Simulation summary

wurtzite GaN (space group P6_3mc, no. 186), +0.75% isotropic strain within the (0001) plane by GLLB-SC -> computed smallest direct gap 3.134 eV; vs lab value: unstrained GaN (wurtzite, P63mc): band gap = 3.5 eV
orthorhombic AlGa2PAs2 (space group Imm2, no. 44) by DFT (r2SCAN) -> K0 79 GPa
rhombohedral PtCu4 (space group R-3m, no. 166) by EAM (force field) -> lowest ω_opt(Γ) (< 0 if imaginary) 47.24 1/cm
trigonal CuCrTe2 (space group P-3m1, no. 164) by HSE03 -> magnetic moment per atom 0.77 μB per atom
rhombohedral CaCo2SnO6 (space group R32, no. 155) by DFT-PBEsol -> mean atomic volume 9.8 Å3/atom
CoPtCu (space group P3m1), +1.6% biaxial strain in the (0001) plane, other dimensions held by MACE-MPA-0 (machine-learned potential) -> strain energy per atom 9.095 meV per atom, avg. in-plane stress (+ = tension) 6.592 GPa
orthorhombic Fe2PtPd (space group Pmmm, no. 47) by DFT-PBEsol -> lattice constant a 2.677 angstrom, unit-cell edge length b 3.709 angstrom, c 5.364 angstrom, mass per unit volume 12.88 g/cm^3, mean nearest-neighbour distance 2.649 angstrom
Al4PAs3 (space group Pmm2), +2% biaxial strain in the (001) plane by DFT-PBEsol (remark: doubtful) -> static dielectric constant κ 11.6
tetragonal ordered Mg0.5Zn0.5Se (space group P-4m2, no. 115) by DFT-PBEsol -> ΔEf -0.93 eV atom⁻¹
B2 IrAl (space group Pm-3m, no. 221) by RPBE (remark: without LO-TO splitting) -> highest-frequency Γ mode without LO–TO splitting 275 1/cm
rhombohedral NiCrO3 (space group R3, no. 146) by PET-OMat-S (machine-learned potential) (remark: doubtful) -> mean atomic volume 9.9 Å3/atom
rhombohedral ordered InP0.125As0.875 (space group R3, no. 146), uniaxial [1-100] strain of +1.5%, laterally clamped by DFT-PBE -> mean nearest-neighbour distance 2.643 angstrom, shortest As–neighbor distance in the first coordination shell 2.652 angstrom, maximum first-shell bond length around arsenic 2.755 angstrom
rhombohedral Zn2HfSnO6 (space group R3, no. 146) by optB86b-vdW -> computed band gap 2.53 eV
orthorhombic EuNi3In6 (space group Pmmn, no. 59) by PBE+U -> mean atomic volume 20.6 Å3/atom
trigonal Ti5HfCN5 (space group P3m1, no. 156) by DFT-PBE -> computed band gap 0.00 eV
hexagonal CuNi3In2 (space group P-6m2, no. 187) by DFT-PBEsol -> mean atomic volume 15.4 Å3/atom
trigonal GaAlAsSb (space group P3m1, no. 156), +0.8% isotropic strain within the (0001) plane by DFT-PBE (remark: without LO-TO splitting) -> highest-frequency Γ mode without LO–TO splitting 304 1/cm
fluorite-type LuH2 (space group Fm-3m, no. 225), -2% isotropic strain within the (001) plane by DFT-PBEsol -> lowest ω_opt(Γ) (< 0 if imaginary) 1026 1/cm
tetragonal ordered Mg2Sn0.5Ge0.5 (space group P4/mmm, no. 123) by DFT (r2SCAN) -> lowest ω_opt(Γ) (< 0 if imaginary) 95.85 1/cm
WVSe2Te2 (space group P3m1) by DFT (LDA) -> average DOS within approximately ±0.2 eV of the Fermi level 0.367 states/eV per atom, spin polarization around the Fermi energy -19.51 %, maximum atom-resolved spin moment 0.605 μB
tetragonal Cs2PbGeBr6 (space group P4/mmm, no. 123) by DFT-PBE -> mean atomic volume 39.6 Å3/atom
trigonal ordered Cd0.5Zn0.5O (space group P3m1, no. 156), +2.4% biaxial strain in (0001), no Poisson relaxation by DFT-PBE (remark: without LO-TO splitting) -> highest-frequency Γ mode without LO–TO splitting 479 1/cm
trigonal ordered Ge0.875Si0.125 (space group P3m1, no. 156) by DFT-PBE (remark: doubtful: it includes the strain energy of another functional's geometry) -> ΔEf 0.02 eV atom⁻¹
cubic Sn5C3 (space group P-43m, no. 215) by PET-OMat-S (machine-learned potential) -> Voigt–Reuss–Hill shear modulus 36.01 GPa, Hill-averaged Young's modulus 93.59 GPa, c11 115.8 GPa, c12 58.68 GPa, c44 42.03 GPa
tetragonal FeCo3 (space group P4/mmm, no. 123) by WC -> average DOS within approximately ±0.2 eV of the Fermi level 1.036 states/eV per atom, average band velocity magnitude at EF 3.217 10⁵ m/s, spin polarization around the Fermi energy -65.60 %, maximum atom-resolved spin moment 2.541 μB, total energy with respect to the Cmmm structure 3.57 meV per atom
monoclinic P2Se3 (space group P2_1/c, no. 14) by SevenNet-0+D3(BJ) (machine-learned potential) -> mean atomic volume 24.2 Å3/atom
rhombohedral Hf2TiSe6 (space group R-3, no. 148), +2.4% uniaxial deformation along [11-20] by DFT (LDA) (remark: doubtful) -> average DOS within approximately ±0.2 eV of the Fermi level 0.155 states/eV per atom
rhombohedral ordered Mg0.4Zn0.6S (space group R3m, no. 160) by MACE-MPA-0 (machine-learned potential) -> mean atomic volume 21.4 Å3/atom
cubic GeTiO3 by DFT-PBEsol -> K0 197 GPa
tetragonal RbN2 (space group I4/mmm, no. 139), +1.5% biaxial strain in (100), no Poisson relaxation by DFT (LDA) (remark: without LO-TO splitting) -> highest-frequency Γ mode without LO–TO splitting 1942 1/cm
trigonal VTiSSe3 (space group P3m1, no. 156) by rev-vdW-DF2 -> ΔEf -0.99 eV atom⁻¹
In4SSe2Te3, two-dimensional structure, using the Sb4SSe2Te3 cell parameters by DFT-PBE -> computed smallest direct gap 0.255 eV